crystal, space group, case, theory, remark, result, lab value
polar orthorhombic (Pca21) Hf0.5Zr0.5O2 with Si on 6.25% of the cation sites, -, "stress-free, one quasi-random Hf15Zr15Si2O64 cell", LDA, not checked against measurements, a-axis lattice parameter 5.227 Å; unit-cell dimension along the b axis 4.979 Å; c-axis lattice parameter 4.993 Å, -
rutile TiO₂ with 2 Er_Ti and 1 V_O per 8-f.u. cell, -, "most stable arrangement identified, unstressed, Imm2 (No. 44), ideal rutile frame with a ≤ b", PBEsol, not checked against measurements, cell length a 4.735 Å; length of lattice vector b 4.735 Å; c-axis lattice constant 3.115 Å; V/f.u. 34.74 Å³; maximum deviation of the cell angles from 90° 5.8 degrees, -
"(Li, Ti)-codoped w-AlN with Li on 8.33% and Ti on 16.7% of cation sites", -, "zero stress, one Al₃₆Ti₈Li₄N₄₈ special quasirandom structure (SQS)", HSE06, not checked against measurements, a-axis lattice parameter 3.157 Å; c-axis lattice parameter 4.957 Å, -
polar Pca2₁ orthorhombic ZrO₂, -, "(001) growth plane, 0% biaxial strain", r2SCAN, not checked against measurements, a-axis lattice parameter 5.286 Å; unit-cell dimension along the b axis 5.072 Å; c-axis lattice parameter 5.097 Å, -
layered hexagonal (held flat) GaN with Mg on 12.5% of the cation sites and Zr on 12.5% of the cation sites, -, "stress-free, one quasi-random Ga36Mg6Zr6N48 cell", r2SCAN, not checked against measurements, a-axis lattice parameter 3.397 Å; c-axis lattice parameter 4.669 Å, -
"Pca2₁ Hf₀.₅Zr₀.₅O₂ with 6.25% Sc on cation sites, compensated by vacancies on 1.56% of O sites", -, "(001) film, +2% biaxial strain, one Hf₁₅Zr₁₅Sc₂O₆₃ SQS", PBEsol, not checked against measurements, a-axis lattice parameter 5.338 Å; unit-cell dimension along the b axis 5.135 Å; c-axis lattice parameter 5.006 Å, -
NaCl-type MgO with 1 Be substituted for Mg per 16 formula units, -, "(001) thin film at a biaxial misfit strain of -1%, Cm symmetry, a ≤ b in pseudocubic notation", LDA, not checked against measurements, cell length a 4.105 Å; length of lattice vector b 4.105 Å; c-axis lattice constant 4.172 Å; V/f.u. 17.58 Å³; maximum deviation of the cell angles from 90° 0.2 degrees, -
polar orthorhombic (Pca21) HfO2 with Bi on 6.25% of the cation sites and compensating vacancies on 1.56% of the O sites, -, "stress-free, one quasi-random Hf30Bi2O63 cell", r²SCAN+rVV10, not checked against measurements, a-axis lattice parameter 5.265 Å; unit-cell dimension along the b axis 5.034 Å; c-axis lattice parameter 5.077 Å, -
wurtzite AlN containing 4.17 at.% boron relative to total cations, -, "(0001) film, -1% biaxial strain, one Al₄₆B₂N₄₈ SQS", LDA, not checked against measurements, a-axis lattice parameter 3.036 Å; c-axis lattice parameter 4.940 Å, -
"Y-substituted Al₀.₇₅Sc₀.₂₅N in the layered hexagonal phase, kept flat, with Y at 16.7% cation-site occupancy", -, "on a wurtzite-phase (0001) template at +3% epitaxial strain, single quasirandom Al₂₈Sc₁₂Y₈N₄₈ supercell", r²SCAN+rVV10, not checked against measurements, a-axis lattice parameter 3.452 Å; c-axis lattice parameter 4.508 Å, -
Zr2InN, P63/mmc, -, r2SCAN, -, a-axis length 3.292 Å; c-axis lattice parameter 14.903 Å, "a = 3.27, c = 14.83 Å (MAX phase)"
wurtzite AlN with Ca on 8.33% of the cation sites and Zr on 8.33% of the cation sites, -, "(0001) film at +2% biaxial strain, one quasi-random Al40Ca4Zr4N48 cell", r²SCAN+rVV10, not checked against measurements, a-axis lattice parameter 3.271 Å; c-axis lattice parameter 4.962 Å, -
polar o-ZrO₂ co-doped on the cation sublattice with La (12.5%) and Ta (12.5%), -, "zero stress, one Zr₂₄La₄Ta₄O₆₄ special quasirandom structure (SQS)", PBEsol, not checked against measurements; the polar phase is strongly distorted, a-axis lattice parameter 5.341 Å; unit-cell dimension along the b axis 5.113 Å; c-axis lattice parameter 5.161 Å, -
defective SrTiO₃ in the perovskite structure with 1 Sr vacancy and 2 Ti-site Ta per 8 f.u., -, "lowest-energy config. found, stress = 0, SG P2, pseudocubic a ≤ b ≤ c", r²SCAN+rVV10, not checked against measurements, cell length a 3.891 Å; length of lattice vector b 3.897 Å; c-axis lattice constant 3.948 Å; V/f.u. 59.88 Å³; mean octahedron–anion–octahedron bond angle 170.1 degrees; maximum deviation of the cell angles from 90° 0.1 degrees, -
anatase-type TiO₂ with Ti-site co-doping by 2 Al and 1 Mo per 8 formula units, -, "most stable of the configurations considered, cell and ions relaxed without stress, Cm (No. 8), a ≤ b along the ideal anatase axes", LDA, not checked against measurements, cell length a 3.711 Å; length of lattice vector b 3.723 Å; c-axis lattice constant 9.399 Å; V/f.u. 32.46 Å³; maximum deviation of the cell angles from 90° 0.1 degrees, -
polar orthorhombic ZrO₂ (space group Pca2_1) with 3.12% of the cations replaced by Sc and 1.56% of the anions replaced by F, -, "zero stress, one Zr₃₁ScO₆₃F special quasirandom structure (SQS)", LDA, not checked against measurements, a-axis lattice parameter 5.211 Å; unit-cell dimension along the b axis 5.014 Å; c-axis lattice parameter 5.032 Å, -
wurtzite Al0.67Sc0.33N with Ga on 8.33% of the cation sites, -, "(0001) film at 0% biaxial strain, one quasi-random Al28Sc16Ga4N48 cell", LDA, not checked against measurements, a-axis lattice parameter 3.248 Å; c-axis lattice parameter 4.949 Å, -
Cu1 S4 Zr2, "Fd-3m, No. 227", -, r2SCAN, -, a-axis length 10.404 Å, a = 10.378 Å
"(Zn, Zr)-codoped w-AlN with Zn on 8.33% and Zr on 8.33% of cation sites", -, "zero stress, one Al₄₀Zn₄Zr₄N₄₈ special quasirandom structure (SQS)", r²SCAN+rVV10, not checked against measurements, a-axis lattice parameter 3.165 Å; c-axis lattice parameter 5.012 Å, -
polar Pca2₁ orthorhombic HfO₂, -, "(001) growth plane, +3% biaxial strain", PBEsol, not checked against measurements, a-axis lattice parameter 5.385 Å; unit-cell dimension along the b axis 5.168 Å; c-axis lattice parameter 4.959 Å, -
wurtzite GaN with Mg on 16.7% of the cation sites and Zr on 16.7% of the cation sites, -, "(0001) film at -2% biaxial strain, one quasi-random Ga32Mg8Zr8N48 cell", PBEsol, not checked against measurements, a-axis lattice parameter 3.224 Å; c-axis lattice parameter 5.310 Å, -
perovskite SrTiO₃ supercell of 4 formula units with 1 Sr replaced by Ti and another 1 Sr removed, -, "lowest-energy config. found, stress = 0, SG P1, pseudocubic a ≤ b ≤ c", PBEsol, not checked against measurements, cell length a 3.729 Å; length of lattice vector b 3.945 Å; c-axis lattice constant 4.066 Å; V/f.u. 59.57 Å³; mean octahedron–anion–octahedron bond angle 157.1 degrees; maximum deviation of the cell angles from 90° 3.7 degrees, -
"(In, La)-codoped w-AlN with In on 4.17% and La on 4.17% of cation sites", -, "zero stress, one Al₄₄In₂La₂N₄₈ special quasirandom structure (SQS)", r2SCAN, not checked against measurements, a-axis lattice parameter 3.163 Å; c-axis lattice parameter 5.066 Å, -
planar-constrained hexagonal h-AlN with 16.7% of the cations replaced by Zn and 16.7% by Zr, -, "zero stress, one Al₃₂Zn₈Zr₈N₄₈ special quasirandom structure (SQS)", r²SCAN+rVV10, not checked against measurements, a-axis lattice parameter 3.388 Å; c-axis lattice parameter 4.364 Å, -